Simulation summary

* Pd3S [Cmcm, no. 63]: DFT-r2SCAN volume per atom 16 Å³/atom
* Sc3RhNi2 [P4/mmm, no. 123]: vdW-DF3-opt2 volume per atom 16 Å³/atom
* CaPdGeSi2 [I4mm, no. 107]: DFT-r2SCAN volume per atom 18 Å³/atom
* B7NAs6 [R3, no. 146]: DFT-PBEsol volume per atom 12 Å³/atom
* TiMoAgAl [Pmmm, no. 47]: DFT-PBEsol volume per atom 15 Å³/atom
* Al2GaB2P5 [Cm], +3% uniaxial strain along [010]: PET-OMAD-S (machine-learned potential) volume per atom 17 Å³/atom
* TaWS2Se2 [P3m1, no. 156], +1% equibiaxial strain in (0001): r²SCAN+D3(BJ) volume per atom 20 Å³/atom
* ordered Cd0.5Hg0.5Se [P4/mmm, no. 123]: mBEEF volume per atom 23 Å³/atom
* dimolybdenum carbide [P-31m, no. 162]: DFT-PBEsol volume per atom 12 Å³/atom
* LaTiCu2Ga [I-4m2, no. 119]: DFT-HSE06 volume per atom 19 Å³/atom
* In6Te3Se2S [P1, no. 1]: rVV10 volume per atom 31 Å³/atom
* Rb3Ag3Sb2 [R-3m]: rev-vdW-DF2 volume per atom 34 Å³/atom
* Zn4InGaO7 [P6_3/mmc, no. 194], +1.2% equibiaxial strain in (0001): DFT-PBEsol volume per atom 12 Å³/atom
* chalcopyrite cadmium germanium phosphide: MACE-MPA-0 (machine-learned potential) volume per atom 23 Å³/atom; vs experiment: volume 22.15 Å³/atom (diffraction)
* CuBiZrS4 [Imma, no. 74], under 1 GPa: SevenNet-0 (machine-learned potential) volume per atom 22 Å³/atom
* CaHgF4 [P4/mmm, no. 123]: mBEEF volume per atom 14 Å³/atom